Computed values

## AuPbBi (F-43m)
HSE06 results
density of states within about 0.2 eV of the Fermi level: 0.310 states/eV per atom
mean Fermi velocity: 8.719 10⁵ m/s

## Mg3Pt2PdGa3 (P-62m)
LDA results
remark: doubtful
density of states within about 0.2 eV of the Fermi level: 0.300 states/eV per atom

## PtPbBiO6 (P312)
HSE06 results
density of states within about 0.2 eV of the Fermi level: 0.277 states/eV per atom
shear modulus (Hill average): 53.12 GPa
Young's modulus (Hill average): 137.5 GPa
elastic constant C11: 236.4 GPa
elastic constant C12: 115.5 GPa
elastic constant C13: 73.69 GPa

## TaVSn2 (I4mm), at 2 GPa
MS-B86bl results
density of states within about 0.2 eV of the Fermi level: 0.845 states/eV per atom
mean Fermi velocity: 3.091 10⁵ m/s

## MgPd2Ga (Cmcm)
r2SCAN+SOC results
density of states within about 0.2 eV of the Fermi level: 0.368 states/eV per atom

## W5Mo4 (I4/mmm)
r2SCAN+SOC results
density of states within about 0.2 eV of the Fermi level: 0.438 states/eV per atom

## TiRhCuAl (F-43m)
r²SCAN results
density of states within about 0.2 eV of the Fermi level: 0.752 states/eV per atom
mean Fermi velocity: 3.076 10⁵ m/s

## Zr3VN4 (Pmm2)
mBEEF results
density of states within about 0.2 eV of the Fermi level: 0.483 states/eV per atom

## rock salt HfN (Fm-3m), +1.6% uniaxial strain parallel to [111]
r²SCAN results
density of states within about 0.2 eV of the Fermi level: 0.298 states/eV per atom
mean Fermi velocity: 10.95 10⁵ m/s
Drude plasma energy (in the basal plane): 9.170 eV
Drude plasma energy (along c): 9.248 eV
resistivity times mean free path, ρλ (mean over directions): 6.746 10⁻¹⁶ Ω m²
resistivity times mean free path, ρλ (in the basal plane): 6.832 10⁻¹⁶ Ω m²
experiment: HfN (Fm-3m): plasma energy = 7.3 eV (film, 295 K, Drude-Lorentz fit to published optical spectra), plasma energy = 8.09 eV (film, 295 K, Drude-Lorentz fit to published optical spectra)

## HfAu (P4/mmm)
PBEsol+SOC results
density of states within about 0.2 eV of the Fermi level: 0.984 states/eV per atom
mean Fermi velocity: 5.453 10⁵ m/s

## LaAl2Sb (P4/mmm)
vdW-DF-C09 results
density of states within about 0.2 eV of the Fermi level: 0.488 states/eV per atom

## NbNi3Si4 (R3)
LDA results
density of states within about 0.2 eV of the Fermi level: 0.507 states/eV per atom

## W3TiN4 (Pm)
r2SCAN+SOC results
density of states within about 0.2 eV of the Fermi level: 0.178 states/eV per atom

## Y3CuZn2 (P-3m1)
r2SCAN+SOC results
density of states within about 0.2 eV of the Fermi level: 0.793 states/eV per atom

## Hf2GaN (P63/mmc)
AM05 results
density of states within about 0.2 eV of the Fermi level: 0.296 states/eV per atom

## BaHgZn2Ga (Imm2), at p = 2 GPa
HISS+SOC results
density of states within about 0.2 eV of the Fermi level: 0.416 states/eV per atom

## Au4Ag3 (I4/mmm)
GGA-PBEsol results
density of states within about 0.2 eV of the Fermi level: 0.308 states/eV per atom

## TiTaW4 (Cmmm)
LDA (VWN) results
density of states within about 0.2 eV of the Fermi level: 0.656 states/eV per atom

## Ti6In2N (P-3m1), constrained to the Ti6Al2N lattice
HSE06 results
density of states within about 0.2 eV of the Fermi level: 0.767 states/eV per atom

## Mo2N (R-3m), at p = 8 GPa
PBEsol+SOC results
density of states within about 0.2 eV of the Fermi level: 0.558 states/eV per atom
mean Fermi velocity: 4.130 10⁵ m/s

## Mg2Ni3Si (R-3m)
r²SCAN results
density of states within about 0.2 eV of the Fermi level: 0.378 states/eV per atom

## ScWO4 (Cmmm), constrained to the DyWO4 lattice
GGA-PBEsol results
remark: doubtful
density of states within about 0.2 eV of the Fermi level: 0.645 states/eV per atom

## Ti3ReNi2 (P4/mmm), +3% axial strain along [100] at fixed cross-section
GGA-PBEsol results
density of states within about 0.2 eV of the Fermi level: 1.100 states/eV per atom
energy relative to the unstrained cell: 10.86 meV/atom
uniaxial stress, positive in tension: 8.026 GPa

## Mg3TiRh4 (P4/mmm)
HSE06 results
density of states within about 0.2 eV of the Fermi level: 0.293 states/eV per atom